Computed values

Calculations on CaLuRh2 in P4/mmm, #123 with PBEsol yield a cell volume per atom of 18.6 Å³ per atom.
Calculations on KAuC2 in P4_2/mmc, #131 with WC yield a cell volume per atom of 24.7 Å³ per atom.
With CHGNet 0.3.0 (machine-learned potential), we obtain for RuIrGa2 in Fm-3m, #225 a cell volume per atom of 14.1 Å³ per atom.
With HSE06, we obtain for FeS in P6_3/mmc, #194 a cell volume per atom of 13.1 Å³ per atom. When FeS (P-62c) is measured, the volume is 15.11 Å³/atom (diffraction).
Calculations on LaRu2Si2N in I4/mmm, #139 with HISS yield a cell volume per atom of 15.7 Å³ per atom.
Calculations on AuPdSn in P4/nmm, #129 with r2SCAN yield a cell volume per atom of 18.9 Å³ per atom.
Calculations on ordered In0.5Ga0.5Sb in Pmm2, #25 with HSE12s+SOC yield a cell volume per atom of 25.5 Å³ per atom.
Calculations on ScNbRuFe in F-43m, #216 with MACE-MPA-0 (machine-learned potential) yield a cell volume per atom of 15.7 Å³ per atom.
Calculations on CaC2N2Se2 in C2/c, #15 (under uniaxial strain of +2.4% in the [010] direction) with r²SCAN+D3(BJ) yield a cell volume per atom of 18.5 Å³ per atom.
With PBEsol, we obtain for VGeP in I4mm, #107 a cell volume per atom of 13.2 Å³ per atom.
With CHGNet 0.3.0 (machine-learned potential), we obtain for stannite Cu2ZnGeS4 in I-42m (-1.5% biaxial strain in the (001) plane) a cell volume per atom of 18.9 Å³ per atom.
With PBEsol, we obtain for K3O4F in I4/mmm, #139 a cell volume per atom of 17.0 Å³ per atom.